Y2(CN2)3 (yttrium carbodiimide) in R-3c by r2SCAN meta-GGA => formation energy -0.93 eV/atom
MgPd2In2 in P-3m1 by optB86b-vdW => formation energy -0.55 eV/atom
Ti2NbO6 in P42/mnm by r2SCAN+rVV10 => formation energy -3.19 eV/atom
Zr2Co in I4/mcm by r2SCAN meta-GGA => formation energy -0.17 eV/atom [measured: formation enthalpy -79.3 kJ/mol (by direct synthesis calorimetry)]
Pd7Cu in Fm-3m by OFR2 => formation energy -0.04 eV/atom
LaTeF in P63/mmc by r2SCAN meta-GGA => formation energy -3.07 eV/atom
TaZn2 in P63/mmc by r2SCAN meta-GGA => formation energy -0.16 eV/atom
Co2GaGe2 in P-3m1 by r2SCAN meta-GGA => formation energy -0.07 eV/atom
Fe6Zn2C in P4/mmm by r2SCAN meta-GGA => formation energy 0.08 eV/atom
ScTeBr in Pmmn by r2SCAN meta-GGA => formation energy -1.66 eV/atom
Zr4Co2In3Sn2 in Pbam by r2SCAN meta-GGA => formation energy -0.35 eV/atom
SnVO4 in P-421m by r2SCAN+U => formation energy -2.19 eV/atom